[MACE-MPA-0 (machine-learned potential)] L12 Ag3Mg: lowest q = 0 optical phonon frequency ν_opt (minus sign if imaginary) = 90.90 1/cm
[r2SCAN] cubic ordered Hf0.75Ti0.25N (Pm-3m, #221), (111) biaxial strain, ε = +1%: a-axis length = 4.477 Å, density = 11.84 g/cc, mean nearest-neighbour distance = 2.238 Å, shortest Hf nearest-neighbour distance = 2.238 Å, largest Hf–ligand distance in the first coordination shell = 2.238 Å, strain along the (111) plane normal = -0.842 %
[PBEsol] monoclinic lanthanum lutetium tantalum oxide LaLuTa2O8 (C2, #5), (100) biaxial strain, ε = -1.2%: a-axis length = 7.013 Å, b-axis lattice constant = 10.93 Å, c-axis length = 5.014 Å, density = 8.929 g/cc, mean nearest-neighbour distance = 1.975 Å, shortest O nearest-neighbour distance = 1.864 Å
[PBE] monoclinic GaB4P5 (Cm, #8): ⟨dNN⟩ (Ga site, 4-fold coordination) = 2.279 Å
[PBEsol] CaCu5-type Cu5Gd, (0001) biaxial strain, ε = +1%: strain along the (0001) plane normal = -0.912 %
[CHGNet 0.3.0 (machine-learned potential)] rhombohedral ordered Ge0.25Si0.75 (R3m, #160) (remark: without LO-TO splitting): ω_max(Γ) = 384 1/cm; vs observed: Ge0.25Si0.75 (diamond-type random alloy, Fd-3m): highest zone-centre phonon 502 cm⁻¹ (film, 300 K, Raman scattering)
[optB88-vdW] orthorhombic chromium iron germanide CrFe3Ge8 (C222, #21): magnetic moment per atom = 0.35 μB/atom
[mBJ] rhombohedral calcium indium zirconium oxide CaIn2ZrO6 (R32, #155), in the PbIn2ZrO6 lattice: calculated min. direct gap = 4.231 eV
[PET-MAD-S 1.6 (machine-learned potential)] monoclinic Ga3AlIn4N7P (Pm, #6), (001) biaxial strain, ε = +1.5%: mean atomic volume = 14.4 Å³/atom
[r2SCAN] tetragonal Ti-Nb-Ru compound TiNbRu2 (P4/mmm, #123): electronic DOS in a window of about ±0.2 eV centered on the Fermi energy = 0.711 states/eV per atom, average Fermi velocity = 3.660 10⁵ m/s
[PET-OMat-S (machine-learned potential)] tetragonal cesium lithium bismuth bromide Cs2LiBiBr6 (P4/mmm, #123) (remark: without LO-TO splitting): ω_max(Γ) = 181 1/cm
[PBEsol] SnGe7 (Cm), -2% biaxial strain in the (001) plane: a-axis length = 13.29 Å, b-axis lattice constant = 4.005 Å, c-axis length = 7.178 Å, density = 5.523 g/cc, mean nearest-neighbour distance = 2.450 Å, shortest Sn nearest-neighbour distance = 2.570 Å
[SCAN] cubic Ti-Mo-Pt compound Ti2MoPt (Fm-3m, #225): average Fermi velocity = 3.796 10⁵ m/s
[LDA] Y2CoGa8 (P4/mmm), +2.4% biaxial strain in the (110) plane: electronic DOS in a window of about ±0.4 eV centered on the Fermi energy = 0.345 states/eV per atom, E(ε) − E(0) = 11.43 meV/atom, mean in-plane stress σ∥ (positive = tensile) = 4.403 GPa
[LDA] orthorhombic tantalum titanium silicide TaTi3Si4 (Pmmm, #47): a-axis length = 3.527 Å, b-axis lattice constant = 4.277 Å, c-axis length = 7.527 Å, density = 6.389 g/cc, mean nearest-neighbour distance = 2.570 Å, shortest Ta nearest-neighbour distance = 2.609 Å
[RPBE+SOC] cubic zirconium(III) nitride: electronic DOS in a window of about ±0.2 eV centered on the Fermi energy = 0.348 states/eV per atom, average Fermi velocity = 9.793 10⁵ m/s, G_Hill = 142.8 GPa, polycrystalline Young's modulus (Hill) = 357.1 GPa, stiffness matrix element C11 = 502.5 GPa, stiffness matrix element C12 = 106.5 GPa; vs observed: shear modulus 160 GPa, Young's modulus 510 GPa (fcc), C11 471 GPa (295 K, neutron scattering), C12 88 GPa (295 K, neutron scattering)
[r²SCAN+rVV10] h-BN (P63/mmc), +3% uniaxial strain along [0001]: calculated band gap = 4.27 eV; vs observed: unstrained BN (hexagonal, P63/mmc): band gap 5.9 eV (direct)
[PBE] hexagonal tantalum ruthenium nitride TaRuN2 (P-6, #174), under an applied pressure of 3 GPa: a-axis length = 5.150 Å, c-axis length = 5.754 Å, density = 11.69 g/cc, mean nearest-neighbour distance = 2.035 Å, shortest Ta nearest-neighbour distance = 2.141 Å, largest Ta–ligand distance in the first coordination shell = 2.166 Å
[SCAN] AgCl (P63mc): lowest q = 0 optical phonon frequency ν_opt (minus sign if imaginary) = 83.25 1/cm
[mBJ] MgZn4S4Se (R3m), +2.4% biaxial strain in the (0001) plane, other dimensions held: calculated min. direct gap = 3.100 eV
[PBE] CrNb3C2N2 (P-6m2) (remark: not the ground state; without LO-TO splitting): ω_max(Γ) = 718 1/cm
[PBEsol] rhombohedral titanium niobium tantalum carbide Ti2NbTa2C5 (R3m, #160), [1-100] axis strained uniaxially by -3%: mean atomic volume = 10.4 Å³/atom
[PBE0@PBE] LiBiO3 (R-3c), at 7.5 GPa: calculated band gap = 2.79 eV; vs observed: LiBiO3 (Pccn) at ambient pressure: optical gap 1.8 eV (diffuse reflectance)
[PBE] TiMoPt2Ni2 (C2/m): ΔHf = -0.44 eV per atom
[PBE+U] trigonal CdPbSSe (P3m1, #156) (remark: doubtful): electron effective mass = 0.38 m_e
[PBEsol] SbFeO2F2 (C2/c), -1% biaxial strain in the (100) plane (remark: doubtful): electron effective mass = 6.39 m_e
[HSE06] tetragonal lead titanium tin oxide Pb2TiSnO6 (I4/m, #87): calculated band gap = 3.48 eV
[r2SCAN] cubic Mn-Fe compound MnFe3 (Pm-3m, #221): electronic DOS in a window of about ±0.2 eV centered on the Fermi energy = 0.631 states/eV per atom, average Fermi velocity = 4.196 10⁵ m/s, spin polarisation of the electronic states near the Fermi level = -53.33 %, largest local magnetic moment (spin contribution) = 3.569 μB
[PET-MAD-S 1.6 (machine-learned potential)] monoclinic ordered Sn1.5Ge0.5SiN4 (Pm, #6): lowest q = 0 optical phonon frequency ν_opt (minus sign if imaginary) = 77.90 1/cm
[HSE06] cubic potassium sodium oxide KNaO (F-43m, #216): calculated min. direct gap = 3.224 eV
[LAK] monoclinic hafnium vanadium selenide HfVSe4 (Pc, #7) (remark: doubtful: it includes the strain energy of another functional's geometry): ΔHf = -0.87 eV per atom
[r2SCAN] cubic germanium antimonide (Pm-3m, #221): ΔHf = 0.48 eV per atom